{"formula": "V8Zn", "sg": "I4/mmm", "case": "Mo substituting for V (next to 12 V and 2 Zn), 1 in 24", "xc": "r2SCAN", "lattice parameter a [Å]": 8.857, "c [Å]": 3.079, "avg. dopant–NN distance (14 neighbors) [Å]": 2.783, "ΔV/V (per-atom volumes) [%]": 0.688}
{"formula": "Ga4In4P3As5", "sg": "Pm", "case": "neutral arsenic on the indium site (site 4 of 4), 32-atom simulation cell, with respect to the elemental phases", "xc": "SevenNet-l3i5 (machine-learned potential)", "defect formation energy [eV]": 0.92}
{"formula": "ZrHg3Se2Br6", "sg": "P2_1/c", "case": "aluminum-for-mercury substitution (site 1 of 2), 16.7% Al doping", "xc": "PBEsol", "total magnetization of the cell [Bohr magnetons]": 1, "maximum spin magnetic moment on a single atom [Bohr magnetons]": 0.397}
{"formula": "ZrNiSi2", "sg": "Cmcm", "case": "Cu substituting for Ni, 1 in 8", "xc": "BLYP", "electronic density of states near the Fermi level (within about 0.4 eV) [states/eV per atom]": 0.281}
{"formula": "NaGeSb", "sg": "P6_3mc", "case": "tin-for-antimony substitution, 1 out of 8", "xc": "PBEsol", "remark": "doubtful", "total magnetization of the cell [Bohr magnetons]": 0.141, "maximum spin magnetic moment on a single atom [Bohr magnetons]": 0.012}
{"formula": "B20 CoSi", "sg": "P213", "case": "Ag substituting for Si, 1 in 16", "xc": "PET-OMat-S (machine-learned potential)", "ΔE_sub [eV]": 2.88}
{"formula": "Si4SOSe6", "sg": "Cm", "xc": "HSE06+D3", "hole effective mass (harmonic mean over directions) [m_0]": 1.919}
{"formula": "Sr3PbO5", "sg": "P-43m", "xc": "MS1", "hole effective mass (harmonic mean over directions) [m_0]": 1.574}
{"formula": "Al4Zr2C5", "sg": "R-3m", "case": "Au substituting for Al (site 1 of 2), 1 in 12", "xc": "r2SCAN", "ΔE_sub [eV]": 5.53}
{"formula": "ThCr2Si2-type Co2NdP2", "experiment": "ordered moment = 2.78 μB (for Nd, 2 K, neutron powder diffraction)", "xc": "HSE06", "electronic density of states near the Fermi level (within about 0.2 eV) [states/eV per atom]": 0.735, "degree of spin polarisation around EF [%]": 52.54, "maximum spin magnetic moment on a single atom [Bohr magnetons]": 3.212}
{"formula": "Ni2AgIn3", "sg": "Cmmm", "case": "Au substituting for Ag, 1 in 6", "xc": "OFR2", "electronic density of states near the Fermi level (within about 0.4 eV) [states/eV per atom]": 0.462}
{"formula": "Cd5Hg3Se2Te6", "sg": "Pmm2", "case": "Sb substituting for Te (site 2 of 4), 1 in 12", "xc": "r2SCAN+D4", "theoretical energy gap between occupied and unoccupied states [eV]": 0.000}
{"formula": "Ga2AsSb (100)", "sg": "P2_1", "case": "slab thickness = 11.4 Å", "xc": "r2SCAN+SOC", "vacuum work function [eV]": 4.56}
{"formula": "AuK2I2Br3", "sg": "P1", "xc": "r2SCAN+rVV10", "remark": "doubtful: it includes the strain energy of another functional's geometry", "mixing enthalpy with respect to C2/m K2AuI5 and C2/m K2AuBr5 [meV per atom]": 1.241}
{"formula": "Ta2Rh3Ni3", "sg": "Pmmm", "case": "neutral Ta vacancy, 32-atom cell, from the pure elements", "xc": "r2SCAN", "remark": "doubtful: it includes the strain energy of another functional's geometry", "defect formation energy [eV]": 3.47}
{"formula": "palladium sulfide (101)", "sg": "P4_2/mmc", "case": "slab thickness = 15.1 Å", "xc": "LDA", "remark": "doubtful: it includes the strain energy of another functional's geometry", "E_surf [J m-2]": 0.83}
{"formula": "Cd5STe4", "sg": "Cm", "case": "neutral Cu interstitial, 30-atom cell, from the pure elements", "xc": "SevenNet-l3i5+D3(BJ) (machine-learned potential)", "defect formation energy [eV]": 1.00}
{"formula": "W7V", "sg": "P4/mmm", "case": "neutral hydrogen in an interstitial position, 32 atoms/cell", "xc": "optB88-vdW", "electronic density of states near the Fermi level (within about 0.4 eV) [states/eV per atom]": 0.433}
{"formula": "CaSr4O5", "sg": "I4/m", "xc": "MACE-MPA-0+D3(BJ) (machine-learned potential)", "C44 [GPa]": 57.73, "isotropic Poisson ratio (VRH)": 0.223, "longitudinal sound speed in the polycrystalline material [km/s]": 6.114, "polycrystalline transverse sound velocity [km/s]": 3.650, "elastic Debye temperature θD [K]": 473.1}
{"formula": "MoCa2O5", "sg": "C2", "xc": "HSE06", "lattice parameter a [Å]": 10.46, "cell parameter along the b axis [Å]": 4.361, "c [Å]": 6.427, "mass density [g cm⁻³]": 3.518, "mean nearest-neighbor separation [Å]": 1.941, "cell angle beta (conventional cell) [degrees]": 124.5}
{"formula": "AgCuAl3", "sg": "I4mm", "case": "(110) surface, 5.9 Å film", "xc": "PBEsol", "E_surf [J m-2]": 1.26}
{"formula": "Ni4PtSc5", "sg": "P4/mmm", "xc": "WC", "theoretical energy band gap [eV]": 0.00}
{"formula": "Au2RhSc3 (101)", "sg": "P4/mmm", "case": "slab thickness = 9.4 Å", "xc": "r2SCAN+SOC", "remark": "doubtful", "electronic density of states near the Fermi level (within about 0.2 eV) [states/eV per atom]": 0.758}
{"formula": "AlCu5Ni2", "sg": "Pbam", "xc": "SOGGA", "electronic density of states near the Fermi level (within about 0.4 eV) [states/eV per atom]": 0.346}